formula, symmetry, case, method, remark, result, lab value
hexagonal NbMoS4, "P-6m2, hexagonal", [11-20] axis strained uniaxially by +1.5%, PBE+D3(BJ), -, volume 18.1 Å³ per atom, -
Ta2Nb4C3, P-3m1, -1.5% uniaxial strain along [1-100], GGA-PBE, doubtful, D(E) averaged from about 0.2 eV below to about 0.2 eV above EF 0.331 states/eV per atom, -
Al2SeS, -, nanosheet, GGA-PBE, -, EA 3.50 eV, -
Ni3Si, Pm-3m, +2% biaxial strain in the (001) plane, GGA-PBEsol, doubtful, D(E) averaged from about 0.2 eV below to about 0.2 eV above EF 0.452 states/eV per atom, -
orthorhombic PbSiCSn, "Pmm2, orthorhombic", -, PET-OMAD-S (machine-learned potential), -, minimum optical phonon frequency ω_min at the Γ point (imaginary modes negative) 54.99 cm⁻¹, -
CuNbO3, R-3c, -, GGA-PBE, -, lattice constant a 5.213 angstrom; c 14.35 angstrom; density 6.032 g cm⁻³; avg. NN distance rNN 2.006 angstrom; shortest Cu nearest-neighbor distance 2.004 angstrom, -
hexagonal Hg3PAs, "P-6m2, hexagonal", -, SevenNet-l3i5 (machine-learned potential), -, minimum optical phonon frequency ω_min at the Γ point (imaginary modes negative) -30.71 cm⁻¹, -
trigonal RuAl2, "P-3m1, trigonal", -, r²SCAN, "doubtful: differences from other cells or methods may come from unequal k-meshes, smearings or other settings", minimum optical phonon frequency ω_min at the Γ point (imaginary modes negative) 174.9 cm⁻¹, -
Na4Li2Co3O6, C2/c, -, PBE+U, -, "calculated band gap on the k-point mesh, which may exceed the true gap (0 if below 0.1 eV) 1.23 eV", -
GeSb2Se4, -, nanosheet, PET-MAD-S 1.6 (machine-learned potential), doubtful: it includes the strain energy of another functional's geometry, E_f -0.20 eV/atom, -
rhombohedral thallium sesquioxide (Tl2O3), "R-3c, rhombohedral", -, GGA-PBE, -, lattice constant a 5.861 angstrom; c 15.19 angstrom; density 10.07 g cm⁻³; avg. NN distance rNN 2.247 angstrom, "Tl2O3 (Ia-3): density 10.19 g/cm³ (288 to 298 K, black form)"
orthorhombic molybdenum triselenide (MoSe3), "Imma, orthorhombic", -, PET-OMAD-S (machine-learned potential), -, volume 21.9 Å³ per atom, -
B2 NiMn, Pm-3m, -3% uniaxial strain along [111], GGA-PBEsol, -, D(E) averaged from about 0.2 eV below to about 0.2 eV above EF 0.804 states/eV per atom; Fermi velocity averaged over the Fermi surface 3.358 10⁵ m/s; spin polarization near the Fermi level -58.79 %; largest local magnetic moment (spin contribution) 3.303 Bohr magnetons; E_strain 11.08 meV per atom; tension-positive uniaxial stress -10.12 GPa, -
monoclinic SnSi3O8, "C2/m, monoclinic", -, GGA-PBEsol, -, direction-averaged hole mass mh (harmonic mean) 1.337 m0, -
monoclinic ZrSn2N4, "Pm, monoclinic", -, HSE, -, calculated smallest direct gap 1.882 eV, -
Lu2CoZrO6, Fm-3m, -, GGA-PBE, -, E_f -2.31 eV/atom, -
cubic NaBaCeAsO6, "F-43m, cubic", -, MACE-MPA-0 (machine-learned potential), -, E_f -2.46 eV/atom, -
MnFe2Ni, P3m1, -, SCAN, -, calculated bandgap energy 0.00 eV, -
HgTe, P3221, +1% biaxial strain in the (0001) plane, GGA-PBE, -, calculated bandgap energy 0.73 eV, "unstrained HgTe (zincblende, F-43m): band gap 0.0 eV (298 K, zero-gap, direct)"
Ni2Cu2In3Sn, Pmm2, -, GGA-PBE, -, "density 8.386 g cm⁻³; avg. NN distance rNN 2.609 angstrom; lattice constant a 3.449 angstrom; lattice parameter b 4.095 angstrom; c 9.922 angstrom; ⟨dNN⟩ (Ni site, 9-fold coordination) 2.686 angstrom", -
tetragonal Y2ScAlN4, "I4/mmm, tetragonal", -, SevenNet-l3i5 (machine-learned potential), -, minimum optical phonon frequency ω_min at the Γ point (imaginary modes negative) -257.8 cm⁻¹, -
L21 YbAu2In, -, -0.75% (111) biaxial strain, GGA-PBEsol, -, D(E) averaged from about 0.2 eV below to about 0.2 eV above EF 0.372 states/eV per atom; Fermi velocity averaged over the Fermi surface 9.968 10⁵ m/s; E_strain 1.083 meV per atom; average of the two in-plane principal stresses (tension taken as positive) -1.172 GPa, -
alpha2-Ti3Ga, -, -1.5% (0001) biaxial strain, PET-OMat-S (machine-learned potential), -, volume 16.0 Å³ per atom, unstrained Ti3Ga (P63/mmc): volume 16.54 Å³/atom (diffraction)
tetragonal GeSi5N8, "I-4, tetragonal", +2% (110) biaxial strain, HSE06@PBE, -, calculated bandgap energy 4.87 eV, -